Simulation summary

tetragonal SnAu2MgTe4 (space group No. 82) was studied in HSE06, where its electron effective mass equals 0.04 m_e.
Within WC, orthorhombic SrO2 (strontium dioxide) (space group No. 71) (P = 10 GPa) is found to have a calculated band gap of 2.35 eV.
rhombohedral CoAuS2 (space group No. 166) was studied in RPA@r2SCAN, where its formation energy equals -0.43 eV/atom.
Within r2SCAN, tetragonal SnPt5Si (space group No. 123) is found to have a density of states within about 0.2 eV of the Fermi level of 0.145 states/eV per atom.
Within HSE06, tetragonal CaCs2Cl4 (space group No. 139) is found to have a calculated band gap of 6.35 eV.
Lu2AsBi (space group R-3m) (+2.4% biaxial strain in the (0001) plane) was studied in OFR2, where its volume equals 26.0 Å³/atom.
Within HSE06, tetragonal GaLiSc2 (space group No. 139) is found to have a calculated band gap of 0.00 eV.
Within PET-MAD-S 1.6 (machine-learned potential), orthorhombic Ti2MoHfN4 (space group No. 25) is found to have a volume of 10.1 Å³/atom.
Within PBEsol, KBiF6 (space group P312) is found to have an elastic constant C33 of 21.19 GPa, an elastic constant C44 of 10.67 GPa, a Poisson's ratio (Hill average) of 0.331, a longitudinal speed of sound in a polycrystal of 1.966 km/s, a transverse speed of sound in a polycrystal of 0.988 km/s and an elastic Debye temperature of 120.1 K.
Within LDA, monoclinic Ta2LuLaO8 (space group No. 5) (remark: doubtful) is found to have an electron effective mass of 1.29 m_e.
orthorhombic Rh2TaB4 (space group No. 71) was studied in PBEsol+DMFT, where its largest lasting moment of a d shell in the paramagnet equals 0.042 μB, its largest instantaneous moment of a d shell equals 1.259 μB and its mass enhancement of the quasiparticles equals 1.053.
Within HSE06, tetragonal Al2GaN3 (space group No. 119) (+0.8% strain applied along the [100] axis) is found to have a calculated band gap of 4.49 eV. When Al2GaN3 (alloy, P63mc) is measured, the band gap is 4.87 eV (film, optical transmittance and reflectance).
YScCS (space group P-3m1) was studied in PBEsol, where its bulk modulus equals 122 GPa.
tetragonal ordered Hf0.25Zr0.75GaSb (space group No. 107) was studied in LDA, where its density of states within about 0.4 eV of the Fermi level equals 0.645 states/eV per atom.
Within PET-OMat-S (machine-learned potential), orthorhombic AlZn2SrSi (space group No. 44) is found to have a bulk modulus of 57 GPa.
Within r2SCAN-L, AgNi2Si (space group I4/mcm) is found to have a calculated band gap of 0.00 eV.
scheelite-type CaMoO4 (space group I41/a) (+1% biaxial strain in the (110) plane) was studied in vdW-DF-C09, where its calculated smallest direct gap equals 3.139 eV. Experimentally, unstrained CaMoO4 (tetragonal scheelite, I41/a) has a band gap of 3.79 eV (powder, UV-vis diffuse reflectance).
tetragonal Hg3SeTe2 (space group No. 119) (-2.25% strain applied along the [100] axis) was studied in BEEF-vdW (remark: without LO-TO splitting), where its highest zone-center phonon equals 135 cm-1.
TaPO5 (space group P4/nmm) was studied in HSE06, where its calculated band gap equals 5.49 eV.
Within BEEF-vdW, rhombohedral ordered Mg0.75Hg0.25Se (space group No. 166) (remark: doubtful: the gap is so narrow that the bands may be inverted) is found to have a hole mass (harmonic mean over directions) of 0.517 m_e.
Within r2SCAN, hexagonal AlHf4C2As (space group No. 187) (keeping the Hf4SnC2As lattice) is found to have a resistivity from phonons at 300 K (in the basal plane) of 22.67 μΩ cm, a resistivity from phonons at 300 K (along c) of 113.3 μΩ cm, an electron-phonon coupling constant λ of 0.492 and an electrons' mean free path at 300 K of 5.151 nm.
L12 Pd3Fe (space group No. 221) was studied in r2SCAN+SOC, where its magnetic moment equals 1.10 μB/atom. As measured, Pd3Fe (Pm-3m) has a saturation moment per atom of 1.09 μB (experimental moment per formula unit).
Within PBEsol on HSE06 bands with spin–orbit coupling, trigonal Mg2SrPAs (space group No. 156) is found to have an electron mobility at 300 K (mean over directions) of 81.82 cm²/(V s), an electron mobility at 300 K (in the basal plane) of 108.8 cm²/(V s), an electron mobility at 300 K (along c) of 27.81 cm²/(V s), a hole mobility at 300 K (mean over directions) of 65.46 cm²/(V s), a hole mobility at 300 K (in the basal plane) of 77.33 cm²/(V s) and a hole mobility at 300 K (along c) of 41.71 cm²/(V s).
Within PBEsol+DMFT, orthorhombic Ag4PdNi (space group No. 47) is found to have a largest lasting moment of a d shell in the paramagnet of 0.543 μB, a largest instantaneous moment of a d shell of 1.004 μB and a mass enhancement of the quasiparticles of 2.206.
Within r2SCAN, tetragonal ordered Li2S0.5Se0.5 (space group No. 123) is found to have a calculated smallest direct gap of 3.576 eV.
HgCd2S3 (space group I-4m2) was studied in PBEsol, where its shear modulus (Hill average) equals 16.93 GPa, its Young's modulus (Hill average) equals 46.51 GPa, its elastic constant C11 equals 90.12 GPa, its elastic constant C12 equals 38.72 GPa and its elastic constant C13 equals 54.94 GPa.
Within rVV10, monoclinic SnHfS2Se2 (space group No. 6) is found to have a volume of 25.3 Å³/atom.
hexagonal Ni3Ge (space group No. 194) was studied in PBEsol, where its resistivity at 300 K equals 12.4 μΩ cm.
Within PBEsol, tetragonal PbMgSi2Sb4 (space group No. 82) is found to have a formation energy of 0.14 eV/atom.
Within SevenNet-0+D3(BJ) (machine-learned potential), trigonal H2AsPZrO6 (space group No. 143) is found to have a formation energy of -1.83 eV/atom.
Within rigid-ion Morse (force field), LiFeTi2O6 (space group R3) (remark: not the ground state) is found to have a lowest optical phonon at the zone centre (negative if imaginary) of 224.4 cm⁻¹.
Within PET-OMAD-S (machine-learned potential), Cu2HgSnSeSTe2 (space group P1) is found to have a volume of 25.8 Å³/atom.